First-principles data

## Cu2InAl3 in Fmm2, (110) surface, 4.3 Å film
PBEsol results
vacuum work function: 4.50 eV

## trigonal Nb$_{2}$Mn (0001) surface in P$\bar{3}$m1, 5.7 Å film
LDA results
remark: doubtful
vacuum work function: 3.76 eV

## NiGa2S4, neutral Ga vacancy in a sheet, 28-atom cell
r²SCAN results
remark: doubtful
vacuum work function: 6.58 eV

## monoclinic WAs$_{2}$ (tungsten diarsenide) in C2/m, (100) face, 8.0 Å film
r²SCAN results
vacuum work function: 4.73 eV

## Ti2Ag in I4/mmm, (110) surface, 8.1 Å film
PBE results
vacuum work function: 3.87 eV

## monoclinic PtNiGe$_{2}$ (010) surface in P2$_{1}$/m, 3.6 Å film
PBE results
vacuum work function: 4.89 eV

## orthorhombic platinum silicide (001) surface in Pnma, 11.8 Å film
PBEsol results
vacuum work function: 4.77 eV
experiment: PtSi (Pnma): work function = 5.4 eV (approximate mid-value of reported values)

## GaCo, (110) thin film, about 12 Å thick, with Ti for the outermost Ga
LDA results
vacuum work function: 4.87 eV

## orthorhombic PdNiSi$_{2}$ (010) surface in Pmn2$_{1}$, 10.7 Å film
r²SCAN results
vacuum work function: 4.77 eV

## Si2AsP, Ge substituting for As (site 2 of 3) in a sheet, 16.7% Ge
PBE results
vacuum work function: 5.60 eV

## cubic RuGe (110) surface in Pm$\bar{3}$m, 10.6 Å film
rev-vdW-DF2 results
vacuum work function: 5.11 eV

## hexagonal YSc (11$\bar{2}$0) surface in P$\bar{6}$m2, 13.8 Å film
PBE results
vacuum work function: 2.22 eV

## NaCl-type indium(III) phosphide (110) surface, 9.7 Å film
PBEsol results
vacuum work function: 4.67 eV
experiment: InP (F-43m): work function = 4.65 eV ((110) face)

## Pb$_{3}$Si$_{2}$C$_{3}$, As replacing Pb (As$_{\mathrm{Pb}}$) (next to 1 C) in a sheet, 8.33% As
PBE results
remark: doubtful
vacuum work function: 4.01 eV

## hexagonal MgAu$_{2}$Al (10$\bar{1}$0) surface in P6$_{3}$/mmc, 3.8 Å film
PBE results
vacuum work function: 4.16 eV

## PtNiGe in Pmmn, (100) surface, 7.0 Å film
vdW-DF-C09 results
vacuum work function: 4.78 eV

## Hf2PtCu in P4/mmm, (110) surface, 9.4 Å film
PBE results
vacuum work function: 4.01 eV

## MgAg2 in C2/m, (110) surface, 5.9 Å film
LDA results
vacuum work function: 4.24 eV

## IrBi2 in P21/c, (010) surface, 3.4 Å film
r²SCAN+SOC results
vacuum work function: 4.20 eV

## FeSi-type PdAl (001) surface, 9.8 Å film
PBE results
vacuum work function: 4.35 eV

## orthorhombic MnCoAs (100) surface in Pmm2, 12.4 Å film
PBEsol results
vacuum work function: 4.27 eV

## HfC (hafnium monocarbide), (001) thin film, about 14 Å thick
PBEsol results
vacuum work function: 4.18 eV

## rock-salt yttrium antimonide (001) surface, 9.2 Å film
PBE results
vacuum work function: 4.05 eV

## WRh3 in P63/mmc, (0001) surface, 8.8 Å film
PBE results
vacuum work function: 5.23 eV